Simulation summary

When CrTaCN (Pmm2) (at a pressure of 4 GPa) is calculated with PBE (remark: doubtful), the density of states N(E) averaged over approximately E_F ± 0.2 eV is 0.188 states/eV per atom and the average Fermi velocity is 2.836 10⁵ m/s. When Cu2BiPS2 (I4/mmm) is calculated with PBEsol, the density of states N(E) averaged over approximately E_F ± 0.2 eV is 0.757 states/eV per atom. We ran PBEsol on ScRuBi2O6 (R3) (in the Bi2RuFeO6 lattice) and found that its density of states N(E) averaged over approximately E_F ± 0.2 eV is 0.400 states/eV per atom, its spin polarization near E_F is -83.00 % and its largest on-site spin moment is 0.724 μ_B. When CoCuAl2 (Cmme) (+3% biaxial strain in the (001) plane) is calculated with LDA (VWN), the density of states N(E) averaged over approximately E_F ± 0.2 eV is 0.139 states/eV per atom. We ran r²SCAN on TiWCu6 (Pmm2) and found that its density of states N(E) averaged over approximately E_F ± 0.2 eV is 0.359 states/eV per atom. When C15 W2Zr is calculated with SCAN, the density of states N(E) averaged over approximately E_F ± 0.2 eV is 0.451 states/eV per atom. When SbGaSe2Te (C2/m) (biaxial ε_∥ = +3%, (100) plane) is calculated with PBE+D3(BJ) (remark: doubtful), the density of states N(E) averaged over approximately E_F ± 0.2 eV is 0.278 states/eV per atom and the ΔE vs. the undeformed cell is 9.979 meV atom⁻¹. We ran PBEsol on Al4TiCo2 (Cm) (uniaxial strain ε = -2.25% along [001]) and found that its density of states N(E) averaged over approximately E_F ± 0.2 eV is 0.703 states/eV per atom, its ΔE vs. the undeformed cell is 2.644 meV atom⁻¹ and its uniaxial stress (+ tensile, − compressive) is -2.240 GPa. When FePtNi2 (Pmmm) is calculated with LDA (remark: doubtful), the density of states N(E) averaged over approximately E_F ± 0.2 eV is 1.195 states/eV per atom. When YNi2Si2 (I4/mmm) is calculated with BLYP, the density of states N(E) averaged over approximately E_F ± 0.2 eV is 0.595 states/eV per atom. We ran PBEsol on Sr2In2SnPb (P3m1) (on the lattice of Sr2In2GaPb) and found that its density of states N(E) averaged over approximately E_F ± 0.2 eV is 0.313 states/eV per atom. We ran SCAN on GaAgOTe (R3m) and found that its density of states N(E) averaged over approximately E_F ± 0.2 eV is 0.292 states/eV per atom. We ran PBE on VZr (Pm-3m) (remark: not the ground state) and found that its density of states N(E) averaged over approximately E_F ± 0.2 eV is 1.368 states/eV per atom, its average Fermi velocity is 3.463 10⁵ m/s, its spin polarization near E_F is -20.79 % and its largest on-site spin moment is 1.501 μ_B. When Ti2Hf2CN3 (R3m) is calculated with r²SCAN, the density of states N(E) averaged over approximately E_F ± 0.2 eV is 0.350 states/eV per atom. When PtAgRu4 (P4/mmm) is calculated with PBE, the density of states N(E) averaged over approximately E_F ± 0.2 eV is 1.627 states/eV per atom, the spin polarization near E_F is 10.03 % and the largest on-site spin moment is 0.653 μ_B. We ran PBEsol on Ti2TaW3 (P3m1) (+0.8% biaxial strain in the (0001) plane) and found that its density of states N(E) averaged over approximately E_F ± 0.2 eV is 1.075 states/eV per atom, its ΔE vs. the undeformed cell is 1.974 meV atom⁻¹ and its avg. in-plane stress (+ = tension) is 2.801 GPa. When Ni3CuSn2 (P-6m2) is calculated with PBE, the density of states N(E) averaged over approximately E_F ± 0.2 eV is 0.476 states/eV per atom. When Hf (P63/mmc) is measured, the shear modulus is 55.8 GPa (hcp), the Young's modulus is 137.9 GPa, the C11 is 181.1 GPa (single crystal, 300 K) and the C12 is 77.2 GPa (hcp, single crystal, 298 K, contains 4.1 mass% Zr). When hcp Hf (P63/mmc) is calculated with PBEsol, the density of states N(E) averaged over approximately E_F ± 0.2 eV is 0.786 states/eV per atom, the average Fermi velocity is 3.990 10⁵ m/s, the isotropic shear modulus μ (Hill approximation) is 56.33 GPa, the VRH Young's modulus is 146.5 GPa, the elastic modulus C11 is 199.7 GPa and the elastic modulus C12 is 86.83 GPa. When FeB-type hafnium monosilicide is calculated with PBEsol, the density of states N(E) averaged over approximately E_F ± 0.2 eV is 0.223 states/eV per atom. When Pb4AuPdSb4 (C222) is calculated with PBE, the density of states N(E) averaged over approximately E_F ± 0.2 eV is 0.503 states/eV per atom. We ran PBE on corundum-type dititanium trioxide (R-3c) (uniaxial strain ε = -1% along [11-20]) (remark: doubtful) and found that its density of states N(E) averaged over approximately E_F ± 0.2 eV is 0.431 states/eV per atom. When MgCdMn2O4 (Pm) is calculated with PBEsol, the density of states N(E) averaged over approximately E_F ± 0.2 eV is 0.121 states/eV per atom, the spin polarization near E_F is 71.60 % and the largest on-site spin moment is 4.337 μ_B. When SnSTe (P21/m) (+2% biaxial strain in the (010) plane) is calculated with LDA, the density of states N(E) averaged over approximately E_F ± 0.2 eV is 0.257 states/eV per atom. We ran r²SCAN on Ga4Ag (P-6m2) (in the AgAl4 lattice) and found that its density of states N(E) averaged over approximately E_F ± 0.2 eV is 0.313 states/eV per atom. When Sn2CuAg3 (Immm) is calculated with r²SCAN, the density of states N(E) averaged over approximately E_F ± 0.2 eV is 0.315 states/eV per atom. When NbTaN2 (Pmm2) is calculated with PBE, the density of states N(E) averaged over approximately E_F ± 0.2 eV is 0.062 states/eV per atom. We ran LDA on MoTaS2Te2 (P-6m2) (uniaxial strain ε = -1.6% along [0001]) and found that its density of states N(E) averaged over approximately E_F ± 0.2 eV is 0.661 states/eV per atom, its ΔE vs. the undeformed cell is 1.402 meV atom⁻¹ and its uniaxial stress (+ tensile, − compressive) is -1.066 GPa. We ran rev-vdW-DF2 on Sn8AuPd (C222) (biaxial ε_∥ = -1.5%, (001) plane) and found that its density of states N(E) averaged over approximately E_F ± 0.2 eV is 0.391 states/eV per atom. When Fe4ZrBaP4 (C2/m) (biaxial ε_∥ = +1.6%, (100) plane) is calculated with revTPSS, the density of states N(E) averaged over approximately E_F ± 0.2 eV is 0.597 states/eV per atom. When A15 V3Ge (Pm-3n) (-4.5% biaxial strain in the (001) plane) is calculated with PBEsol, the density of states N(E) averaged over approximately E_F ± 0.2 eV is 0.975 states/eV per atom, the ΔE vs. the undeformed cell is 53.81 meV atom⁻¹ and the avg. in-plane stress (+ = tension) is -17.91 GPa. When palladium (Fm-3m) is calculated with r²SCAN, the density of states N(E) averaged over approximately E_F ± 0.2 eV is 2.079 states/eV per atom and the average Fermi velocity is 2.859 10⁵ m/s. We ran PBEsol on FeCoB (Fmmm) and found that its density of states N(E) averaged over approximately E_F ± 0.2 eV is 0.828 states/eV per atom, its spin polarization near E_F is -19.90 % and its largest on-site spin moment is 1.769 μ_B.